compound; space group; method; Heyd–Scuseria–Ernzerhof (HSE06) bulk modulus B [GPa]; shear modulus (HSE06) [GPa]; Young's modulus calculated with HSE06 [GPa]; measured
Ge4Li12Na3O16Rb; I4/m; HSE06; 71; 36; 91; -
BeCdP4Si2; I-4; HSE06; 91; 56; 140; -
CuMnNiO4; Imma; HSE06; 162; 39; 108; -
SrCa6O(PO4)4; R-3m; HSE06; 95; 45; 117; -
ytterbium(II) chloride (YbCl2); Pbca; HSE06; 34; 16; 42; -
CaCoLaNbO6; Pc; HSE06; 158; 68; 178; -
Au2InAlO4; P-3m1; HSE06; 159; 50; 136; -
GeS4Zn2; I-42m; HSE06; 44; 26; 65; -
Tb2Ti2O7; Fd-3m; HSE06; 209; 113; 288; bulk modulus 206.3 GPa (single crystal, 300 K, resonant ultrasound spectroscopy)
ThNiSn; F-43m; HSE06; 107; 57; 145; -
Ca3ZnMnO6; R-3c; HSE06; 134; 75; 190; -